First-principles data

Formula & Symmetry & System & Method & Remark & Result & measured \\
\hline
Zn2As2O7 & C2/m & - & DFT (PBEsol) & - & electron effective mass 0.26 m_e & - \\
GeSi2N4 & Pm & +1% biaxial strain in the (001) plane & DFT (PBE) & - & lattice constant a 7.888 Å; lattice constant b 3.025 Å; lattice constant c 7.818 Å; density 3.802 g/cm³; mean distance to the nearest neighbour 1.768 Å; shortest distance from Ge to its first shell of neighbours 1.839 Å & - \\
CdSnO3 & R3c & - & DFT (PBEsol) & without LO-TO splitting & highest zone-center phonon 676 cm-1 & - \\
moschelite (HgI) & - & - & BLYP+D3(BJ) & doubtful: it relaxed to a cell whose proportions differ from the given one's by over 8% & volume 31.2 Å³/atom & volume 35.39 Å³/atom (diffraction) \\
ZrSeTe & - & ultrathin sheet & MACE-MPA-0 (machine-learned potential) & - & formation energy -1.02 eV/atom & - \\
orthorhombic ZrSi2O6 & C222 & +3.6% biaxial strain in the (001) plane & rigid-ion Morse (force field) & - & energy relative to the unstrained cell 11.65 meV/atom; mean in-plane stress, positive in tension 2.934 GPa & - \\
PbI2 & - & sheet, +2% biaxial strain in its plane & PBE+D3(BJ) & - & electron affinity 3.97 eV & - \\
monoclinic ordered Ge0.5Si2.5N4 & Pm & -2.4% biaxial strain in the (001) plane & DFT (PBE) & - & volume 10.6 Å³/atom & - \\
monoclinic ScB2N3 & C2/m & - & DFT (PBEsol) & - & volume 8.8 Å³/atom & - \\
hexagonal Nb5TaC6 & P-6m2 & - & PET-OMAD-S (machine-learned potential) & - & elastic constant C44 71.82 GPa; Poisson's ratio (Hill average) 0.310; longitudinal speed of sound in a polycrystal 6.877 km/s; transverse speed of sound in a polycrystal 3.610 km/s; elastic Debye temperature 535.2 K & - \\
InB3P4 & R3m & - & DFT-LDA & - & theoretical band gap 0.00 eV & - \\
chalcopyrite MgSiAs2 & I-42d & - & DFT (PBE) & - & lowest optical phonon at the zone centre (negative if imaginary) 76.24 cm⁻¹ & - \\
TiTaSi2 & Pmmm & - & PET-MAD-S 1.6 (machine-learned potential) & - & lowest optical phonon at the zone centre (negative if imaginary) -75.33 cm⁻¹ & - \\
hexagonal WN & P6_3mc & +3% biaxial strain in the (0001) plane & DFT (r2SCAN) & - & lattice constant a 2.990 Å; lattice constant c 6.304 Å; density 13.46 g/cm³; mean distance to the nearest neighbour 1.982 Å; shortest distance from W to its first shell of neighbours 1.982 Å; longest distance from W to its first shell of neighbours 2.085 Å & unstrained WN (phase not stated): density 15940 kg/m³ \\
trigonal ordered Ga0.5Al0.5N & P3m1 & +0.8% biaxial strain in the (0001) plane & DFT (r2SCAN) & - & volume 11.0 Å³/atom & - \\
orthorhombic PbK2PBr & Cmmm & - & DFT (PBE) & - & volume 36.9 Å³/atom & - \\